Calculated properties

[r²SCAN] AsHf4N4Te (P-6m2): atomic volume = 15.7 Å³/atom
[r2SCAN+rVV10] SnV2I6 (tin vanadium iodide) (P-31m): density = 5.12 g/cm³, energy above the convex hull of competing phases = 25 meV atom⁻¹, E_coh = 3.17 eV/atom
[r²SCAN] YThSi2 (yttrium thorium silicide) (Pmma), (001) surface: non-dissociative N2 adsorption energy with the r2SCAN functional = -1.21 eV
[r2SCAN+U] Mg8CdMo15O32 (magnesium cadmium molybdenum oxide) (Cm): rigidity modulus = 45 GPa, elastic modulus (E) = 124 GPa
[r2SCAN+rVV10] NaSbTe2 (P-3m1), (10-10) surface: surface formation energy = 0.38 J m-2
[RPBE] MnFeSb (manganese iron antimonide) (P4/nmm), (001) surface, slab: large: RPBE adsorption energy of H = 0.35 eV, ΔE_ads(CO) at the RPBE level = -0.68 eV, relative adsorption energy Ead(H) − Ead(CO) at the RPBE level = 1.03 eV
[r2SCAN+rVV10] Mg11Al2O2(NH)2(CN2)9Cl2 (P-3m1): atomic volume = 11.1 Å³/atom
[r²SCAN] L10 MnIr (P4/mmm): net magnetization = 0.00 μB/atom
[r²SCAN] Ac3Pd12ThS16 (actinium palladium thorium sulfide) (Fm-3): density = 7.06 g/cm³, energy above the convex hull of competing phases = -7 meV atom⁻¹, E_coh = 4.65 eV/atom, Fermi-level density of states = 0.34 per eV per atom
[r2SCAN+rVV10] Hf6Sn2C5 (hafnium tin carbide) (R-3m): density = 11.79 g/cm³, E_coh = 7.51 eV/atom, Fermi-level density of states = 0.211 per eV per atom
[r²SCAN] Dy12O41Si10Ti2 (C2/m): atomic volume = 13.4 Å³/atom
[r²SCAN] SSc3Te (P21/m), (101) surface: electron work function = 3.29 eV
[r²SCAN] CoCuN32Ni14Th16 (Cm) (remark: the magnetic order is undecided): largest atom-resolved magnetic moment = 1.41 Bohr magnetons, magnetization = 0.03 T, absolute value of the spin polarization at EF = 35 %, energy change from FM to the most stable non-FM ordering = 0.0 meV per magnetic atom
[HSE06] Li4Ti5O12 (C2/c): calculated smallest valence-to-conduction band separation at the same k-point = 4.51 eV, density = 3.52 g/cm³, energy above the convex hull of competing phases = 0 meV atom⁻¹ [measured: Li4Ti5O12 (alloy, Fd-3m): band gap 3.14 eV (film, 295 K, spectroscopic ellipsometry); Li4Ti5O12 (spinel, Fd-3m): density 3.5 g/cm³ (theoretical (X-ray) density)]
[r2SCAN+rVV10] KSrSc2Zn8 (P6/mmm): atomic volume = 21.3 Å³/atom
[r²SCAN] Cs2La6Ge5Se7 (P1): rigidity modulus = 17 GPa, elastic modulus (E) = 43 GPa